Calculated properties

Task: estimate the r2SCAN result for monoclinic MgCdZnO3 (space group No. 8) (+1% isotropic strain within the (001) plane).
Answer: average electron effective mass 0.23 m₀

Task: estimate the r2SCAN result for cubic cesium cadmium chloride (CsCdCl3) (space group No. 221) (same cell size and shape as CsCdBr3).
Answer: G_VRH 10.05 GPa, Hill-averaged Young's modulus 24.56 GPa, second-order elastic constant C11 25.79 GPa, second-order elastic constant C12 9.18 GPa and second-order elastic constant C44 11.41 GPa

Task: estimate the PBE result for hexagonal Bi2GaInSe6 (space group No. 187).
Answer: heat of formation -0.31 eV atom⁻¹

Q: What does SevenNet-0 (machine-learned potential) give for InAlCdO4 (space group R3m) (remark: without LO-TO splitting)?
A: The highest-frequency Γ mode without LO–TO splitting is 615 cm^-1.

Task: estimate the PBE result for Ta7TiC8 (space group Pmmm) (-0.8% biaxial strain in the (001) plane).
Answer: longest C bond length in the first coordination shell 2.238 Å and (001) out-of-plane strain 0.444 %

Task: estimate the PET-OMat-S (machine-learned potential) result for Ge3Si (space group P3m1) (+2.25% shear strain between [0001] and [11-20]) (remark: without LO-TO splitting).
Answer: highest-frequency Γ mode without LO–TO splitting 381 cm^-1

Task: estimate the rev-vdW-DF2 result for W3MoSe8 (space group Pmm2).
Answer: harmonic mean of the directional hole effective masses 0.918 m₀

Task: estimate the r2SCAN result for monoclinic YSc2Ga3N6 (space group No. 8) (remark: doubtful: it includes the strain energy of another functional's geometry).
Answer: heat of formation -1.11 eV atom⁻¹

Task: estimate the HSE06 result for orthorhombic strontium zinc oxide (SrZnO2) (space group No. 62).
Answer: calculated band gap 3.85 eV
Experimentally, SrZnO2 (Pnma) has a band gap of 3.95 eV (nanostructure, optical absorption edge).

Q: What does LDA give for orthorhombic TiHf2Si6 (space group No. 21) (same cell size and shape as TiTa2Si6)?
A: The average DOS within approximately ±0.2 eV of the Fermi level is 0.363 states/eV per atom.

Task: estimate the GW (G0W0@PBE) result for monoclinic BiSbSe2Br2 (space group No. 11).
Answer: calculated Eg^dir 2.057 eV

Task: estimate the HSE06@PBE result for a sheet of SnSiS2Se2 (remark: doubtful).
Answer: E_vac − E_VBM 6.14 eV